According to LDA, orthorhombic Ga2B3N4As (No. 44) has a volume per atom of 9.2 Å³ per atom.
According to GFN1-xTB (tight binding), orthorhombic ordered WS1.5Se0.5 (No. 25) has a volume per atom of 17.5 Å³ per atom.
According to PBEsol, Pd3Al (Pm-3m) (on the lattice of Ni3Al) has an electronic DOS in a window of about ±0.2 eV centered on the Fermi energy of 0.594 states/eV per atom and a mean magnitude of the group velocity on the Fermi surface of 4.552 10⁵ m/s.
At the SevenNet-l3i5+D3(BJ) (machine-learned potential) level, monoclinic ordered Sc0.8In0.2N (No. 12) shows a formation energy of -1.66 eV per atom.
At the PBEsol level, cubic RhAl3 (No. 221) shows a bulk modulus B of 146 GPa.
According to PBE, orthorhombic Li2PbO3 (No. 36) (remark: doubtful: it includes the strain energy of another functional's geometry) has a formation energy of -1.38 eV per atom.
At the SevenNet-0 (machine-learned potential) level, orthorhombic ordered Mg0.5Zn0.5Br2 (No. 65) shows a volume per atom of 28.8 Å³ per atom.
At the PW91 level, FeNi (P-6m2) shows a theoretical energy band gap of 0.00 eV.
According to PBEsol, cubic Mn3SnC (No. 221) has a volume per atom of 11.3 Å³ per atom.
According to LDA, orthorhombic ordered Ba0.5Sr0.5ZrO3 (No. 38) (-0.5% [001] uniaxial strain) has a CBM effective mass of 0.49 m0.
According to MACE-MPA-0 (machine-learned potential), ScCrH2 (Pmmm) (+2% uniaxial strain along [001]) has a minimum optical phonon frequency ω_min at the Γ point (imaginary modes negative) of 142.5 cm⁻¹.
At the SCAN level, monoclinic Ni2Cu3 (No. 12) shows a theoretical energy band gap of 0.00 eV.
At the PET-OMat-S (machine-learned potential) level, rhombohedral ordered Ta0.4Nb0.6C (No. 166) (ε_biax = +0.5% in the (0001) plane) shows a volume per atom of 11.4 Å³ per atom.
According to PET-OMAD-S (machine-learned potential), tetragonal Ir5Sn7 (No. 107) (ε_biax = -3% in the (001) plane) has a strain energy of 35.58 meV per atom and a half-trace of the in-plane stress tensor (compression negative) of -10.21 GPa.
According to PBEsol, AgYO2 (P63/mmc) (-1% biaxial strain in the (11-20) plane) has a cell length a of 3.470 angstrom, a cell parameter along the c axis of 12.12 angstrom, a volumetric mass density of 5.955 g/cc, an average distance from each atom to its closest neighbor of 2.074 angstrom, a minimum first-shell distance around Y of 2.245 angstrom and a d_max from Y to its first coordination shell of 2.258 angstrom.
According to PET-OMat-S (machine-learned potential), rhombohedral ordered InP0.5Sb0.5 (No. 166) has an isotropic shear modulus μ (Hill approximation) of 18.54 GPa, an isotropic Young's modulus in the Voigt–Reuss–Hill (VRH) scheme of 49.49 GPa, an elastic constant C11 of 81.68 GPa, an elastic constant C12 of 37.05 GPa, an elastic constant C13 of 36.99 GPa and an elastic constant C33 of 65.61 GPa.
At the HSE06@PBE level, monoclinic In2GeSiO7 (No. 8) (+1% [010] uniaxial strain) shows a theoretical energy band gap of 4.23 eV.
According to HSE06@PBE, tetragonal Li2SrSnS4 (No. 121) (pressure: 2 GPa) has a theoretical energy band gap of 3.58 eV. In experiments on Li2SrSnS4 (I-42m) at ambient pressure, the band gap is 3.1 eV (powder, optical absorption edge).
According to HSE06, a sheet of C (+2% uniaxial strain in its plane, at right angles to a shortest lattice vector) has a theoretical energy band gap of 0.00 eV.
According to PET-OMat-S (machine-learned potential), trigonal ordered PbS0.5Se0.5 (No. 156) has a volume per atom of 35.2 Å³ per atom.
At the PBEsol level, Mg3ZnO4 (Pm-3m) (+2.25% shear strain between [001] and [110]) (remark: doubtful) shows a m_h* (harmonic average over directions) of 0.941 m0.
According to PBE, tetragonal BaTe2 (No. 140) (under biaxial strain of +2% in the (001) plane, other dimensions fixed) has a CBM effective mass of 0.34 m0.
At the PET-OMAD-S (machine-learned potential) level, rock-salt GeSe shows a volume per atom of 21.5 Å³ per atom. In the lab, GeSe (Pnma) shows a volume of 22.91 Å³/atom (diffraction).
At the rev-vdW-DF2 level, hexagonal InB2N3 (No. 194) shows a volumetric mass density of 3.780 g/cc, an average distance from each atom to its closest neighbor of 1.764 angstrom, a cell length a of 3.055 angstrom, a cell parameter along the c axis of 19.40 angstrom and an average of the 3 shortest interatomic distances from the In site of 1.764 angstrom.